Simulation summary

With DFT (PBEsol), we obtain for PtGe (platinum monogermanide) (P2₁3) a cell volume per atom of 16.1 Å³ per atom. As measured, PtGe (Pnma) has a volume of 16.14 Å³/atom (diffraction).
With PET-OMAD-S (machine-learned potential), we obtain for PtNiTe₂ (platinum nickel telluride) (R3m) a cell volume per atom of 20.9 Å³ per atom.
Calculations on intermetallic MoOs₂Al (Fm3̄m) with r²SCAN+rVV10 yield a mean density of states in a window of roughly ±0.2 eV centred on EF of 0.582 states/eV per atom, a mean Fermi speed of 3.777 10⁵ m/s, an arithmetic mean of the Voigt and Reuss shear moduli of 131.5 GPa, a VRH Young's modulus of 344.7 GPa, an elastic tensor component C11 of 440.3 GPa and an elastic tensor component C12 of 234.9 GPa.
With HSE06@PBE, we obtain for cubic GeTe (Fm-3m) a calculated Eg of 0.50 eV. In the lab, GeTe (R3m) shows an optical gap of 0.8 eV (crystalline, approximate absorption edge, probably Burstein-shifted above the true gap).
Calculations on 1T-tin(IV) selenide with GW (G₀W₀@PBE) yield a calculated Eg (direct) of 1.325 eV. When it is measured, the smallest direct gap is 1.62 eV (CdI2 type (C6), direct transition, optical absorption).
Calculations on ordered Zr₀.₅Ti₀.₅Ge (P6̄m2) with PET-OMAD-S (machine-learned potential) yield a ΔEf of -0.68 eV per atom.
With HSE03, we obtain for ordered ZnS₀.₂₅Se₀.₅Te₀.₂₅ (Pmm2) (+2% strain along [100], no Poisson relaxation) a calculated Eg (direct) of 1.841 eV.
With r²SCAN+rVV10, we obtain for hexagonal LiZnSb (P63mc) (at 6 GPa) a direction-averaged hole mass mh (harmonic mean) of 0.181 m_e.
With DFT-LDA, we obtain for cubic perovskite strontium lithium hydride a ΔEf of -0.69 eV per atom.
Calculations on In2GaAlSb4 (Fmm2) with DFT (PBE) yield a ΔEf of -0.13 eV per atom.
With r2SCAN meta-GGA, we obtain for Sn₄C₃Ge (P3m1) a mean density of states in a window of roughly ±0.2 eV centred on EF of 0.176 states/eV per atom.
With rev-vdW-DF2, we obtain for W4S3Se2Te3 (Pm) (-1.5% biaxial strain in the (001) plane) a strain energy of 6.905 meV per atom and a direction-averaged in-plane stress σip (positive for tension) of -3.218 GPa.
With DFT-LDA, we obtain for AlNbO4 (Cmmm) (+1% uniaxial strain along [001]) (remark: without LO-TO splitting) a maximum zone-center phonon frequency (no LO-TO splitting) of 837 1/cm.
Calculations on ordered In₀.₅Ga₁.₅O₃ (Cm) with DFT (PBEsol) yield a unit-cell parameter a of 11.46 angstrom, a length of lattice vector b of 3.175 angstrom, a c-axis length of 6.749 angstrom, a density of 5.986 g/cm3, a mean nearest-neighbor separation of 1.881 angstrom and a lattice angle β of the conventional cell of 108.5 deg.
With PBE+D3(BJ), we obtain for ordered Zn₀.₂₅Cd₀.₇₅Se (I4̄2m) (-2.4% strain along [110], no Poisson relaxation) a mean nearest-neighbor separation of 2.609 angstrom, a shortest Zn–neighbor distance in the first coordination shell of 2.543 angstrom and a maximum first-shell bond length around zinc of 2.557 angstrom.
With DFT-LDA, we obtain for ordered W₀.₅Mo₀.₅Se₀.₇₅Te₁.₂₅ (P3m1) (ε_[0001] = -2%, uniaxial) a direction-averaged hole mass mh (harmonic mean) of 1.665 m_e.